Computed values

| Crystal | Symmetry | Theory | Mean atomic volume [A^3/atom] | measured |
|---|---|---|---|---|
| AgCd2AlSe4 | I-42m | r2SCAN+rVV10 | 26.3 | - |
| Pr4UN5 | I4/m | r2SCAN+rVV10 | 16.7 | - |
| Cr23C6-type Fe23B6 | Fm-3m | DFT-r2SCAN | 10.4 | volume 10.74 Å³/atom (diffraction) |
| Rb2TeSe4 | C2/m | r2SCAN+rVV10 | 31.9 | - |
| MgZn2As2 | P-3m1 | r2SCAN+rVV10 | 18.8 | - |
| Ni2AlGe3 | C2221 | DFT-r2SCAN | 14.3 | - |
| SrCo2Al9 | P6/mmm | DFT-r2SCAN | 17.3 | - |
| Si2Te | I4/mmm | DFT-r2SCAN | 26.5 | - |
| TaRhAl | Pnma | DFT-r2SCAN | 15.5 | - |
| Y2SeS | R3m | DFT-r2SCAN | 22.9 | - |
| YPt8P2 | C2/m | DFT-r2SCAN | 16.2 | - |
| Sc2MgSi2 | P4/mbm | DFT-r2SCAN | 18.6 | - |
| BaCu3S3 | Cmcm | DFT-HSE06 | 19.8 | - |
| BaMg2O3 | Cmc21 | DFT-r2SCAN | 15.1 | - |
| Ir4Al13 | C2/m | DFT-r2SCAN | 15.6 | - |
| α-WSi2 | - | DFT-PBEsol | 13.4 | volume 13.48 Å³/atom (diffraction) |